Computed values

- Al4TeSe2S, sheet: DFT (r2SCAN) calculated band gap 2.00 eV
- beta-P4S5, [001] axis strained uniaxially by +1.5%: r²SCAN+D3(BJ) energy difference ΔE with respect to the unstrained lattice 0.235 meV atom⁻¹, uniaxial tensile stress (negative in compression) 0.260 GPa
- MgZnSi2O6 in Cm, no. 8, +1.5% biaxial strain parallel to (100): DFT (PBEsol) calculated band gap 3.35 eV
- CdZnSSe in P3m1, no. 156: DFT (PBE) calculated band gap 0.67 eV; vs expt.: Cd0.5Zn0.5S0.5Se0.5 (wurtzite, P63mc): band gap = 2.43 eV (film, 300 K, optical transmission)
- LaYO3 in P2_1/m, no. 11: RPBE (remark: doubtful: it includes the strain energy of another functional's geometry) E_f -3.46 eV per atom
- Ni4Si3Ge in Pm, no. 6: DFT (PBEsol) mean atomic volume 12.1 Å^3/atom
- V2SSe3 in P3m1, no. 156, in the unit cell of Nb2SSe3: PBE+D3(BJ) average nearest-neighbor distance 2.475 angstrom, average distance from the V site to its 6 nearest neighbors 2.487 angstrom
- Co4N in Pm-3m: DFT (PBE) mean atomic volume 10.3 Å^3/atom
- InGaNAs in R3m, no. 160, -1.2% biaxial strain parallel to (0001): DFT (PBEsol) near-Fermi-level density of states (DOS, window half-width ≈ 0.2 eV) 0.321 states/eV per atom
- Mg5SSe4 in R3m, no. 160: DFT (LDA) conduction-band effective mass 0.18 m_0
- In6SbAs2P3 in P31m, +1% biaxial strain in the (0001) plane: GFN1-xTB (tight binding) mean atomic volume 28.5 Å^3/atom
- NiCu2Al in R-3m, no. 166: DFT (PBEsol) mean atomic volume 11.9 Å^3/atom
- Tb2NiGa12 in P4/nbm, no. 125: DFT (PBE) (remark: 4f levels left out) calculated lowest unoccupied minus highest occupied band energy on the Brillouin-zone sampling grid (can exceed the band gap, 0 if smaller than 0.1 eV) 0.00 eV
- MgAlB2C2 in Pmm2: PET-OMat-S (machine-learned potential) (remark: without LO-TO splitting) highest-frequency Γ mode without LO–TO splitting 1286 cm-1
- TiO2 in P6222, -1% biaxial strain in the (10-10) plane: DFT (PBE) (remark: doubtful) hole effective mass mh* harmonically averaged over directions 1.732 m_0; vs expt.: unstrained TiO2 (anatase, I41/amd): hole mass = 0.8 m_e (298 K)
- WMo3Te8 in P-6m2, no. 187: DFT (LDA) (remark: doubtful: it includes the strain energy of another functional's geometry) E_f -0.19 eV per atom